Calculated properties

Calculations on the (001) surface of CoPTe (P213) (11.5 Å film) with DFT-r2SCAN yield a mean nearest-neighbour (NN) spacing of 2.315 Å, a slab thickness between the outermost nuclei of 10.36 Å and a shortest interatomic contact of 2.151 Å.

With DFT-r2SCAN, we obtain for In_Al in rhombohedral BiRu2AlO6 (R3) (1 out of 4) a near-Fermi-level density of states (DOS, window half-width ≈ 0.4 eV) of 0.327 states/eV per atom, a spin polarisation in the vicinity of the Fermi level of -70.24 %, a total magnetic moment per cell of 8 μ_B and a largest local spin magnetic moment μ_spin of 0.799 μ_B.

Calculations on the (110) surface of cubic Rb3Bi (Fm-3m) (15.8 Å film) with DFT-HSE06 yield a calculated minimum direct band gap of 0.362 eV.

With DFT-PBEsol, we obtain for neutral N_i in tetragonal CaY2SnN (P4/mmm) (30-atom simulation cell) a near-Fermi-level density of states (DOS, window half-width ≈ 0.4 eV) of 0.367 states/eV per atom.

With revM11, we obtain for P_S (next to 4 Zn) in rhombohedral HgZn2S2Se (R3m) (1 out of 8) a calculated electronic gap between occupied and empty levels of 0.000 eV.

With DFT-HSE06, we obtain for Pt_Zr in monoclinic zirconia (P21/c) (1 out of 8) a calculated largest energy gap near the Fermi level of 3.908 eV and a calculated electronic gap between occupied and empty levels of 3.908 eV. In experiments on undoped ZrO2 (P21/c), the band gap is 5.5 eV.

Calculations on monoclinic LiCa2Y3S6 (C2/m) with DFT-r2SCAN yield a ρ_calc of 3.522 g/cm^3, a mean nearest-neighbour (NN) spacing of 2.763 Å, a unit cell dimension a of 6.776 Å, a cell parameter along the b axis of 11.73 Å, a unit cell dimension c of 6.861 Å and an angle between the a and c axes of the conventional cell of 109.2 degrees.

Calculations on the (110) surface of Cs2CrF6 (Fm-3m) (12.6 Å film) with DFT-HSE06 yield an E_vac − E_CBM of 5.63 eV.

With DFT-r2SCAN, we obtain for orthorhombic In2GaAs3 (110) (C2221) (5.7 Å thick layer) an E_vac − E_CBM of 3.91 eV.

With PBE0, we obtain for monoclinic ordered Zn2.5Cd0.5BeS2Te2 (Cm) a calculated band gap of 2.28 eV.

Calculations on orthorhombic CaSn4Se6 (Cmm2) with DFT-PBEsol yield an elastic-constant Debye temperature T_D of 200.9 K.

Calculations on the (11-20) surface of VTlF2 (R-3m) (8.2 Å film) with DFT-PBEsol yield a net magnetic moment μ of 0.75 Bohr magnetons per atom.